{"formula": "Ga₅AlAs₅P", "sg": "P3m1, #156", "xc": "PBE", "V/N [A^3/atom]": 23.4}
{"formula": "CaH2", "sg": "Fm-3m", "case": "at 16 GPa", "xc": "PET-MAD-S 1.6+D3(BJ) (machine-learned potential)", "V/N [A^3/atom]": 10.1, "experiment": "CaH2 (Pnma) at ambient pressure: volume 12.25 Å³/atom (150 K, diffraction)"}
{"formula": "W4Mo3", "sg": "C2/m", "case": "-0.75% uniaxial strain along [001]", "xc": "PET-OMat-S (machine-learned potential)", "V/N [A^3/atom]": 16.0}
{"formula": "cubic perovskite CdTiO3", "sg": "Pm-3m", "xc": "PBEsol", "V/N [A^3/atom]": 11.3, "experiment": "volume 10.55 Å³/atom (diffraction)"}
{"formula": "half-Heusler TiFeSb", "xc": "SevenNet-0 (machine-learned potential)", "V/N [A^3/atom]": 17.2}
{"formula": "Mn₂CoP", "sg": "I-4, #82", "xc": "PBE", "V/N [A^3/atom]": 11.7}
{"formula": "B2 HfRu", "sg": "Pm-3m, #221", "xc": "CHGNet 0.3.0 (machine-learned potential)", "V/N [A^3/atom]": 17.1, "experiment": "volume 16.77 Å³/atom (diffraction)"}
{"formula": "La3FeAl2O9", "sg": "P4/mmm", "case": "at 8 GPa", "xc": "PET-OMat-S (machine-learned potential)", "V/N [A^3/atom]": 10.8}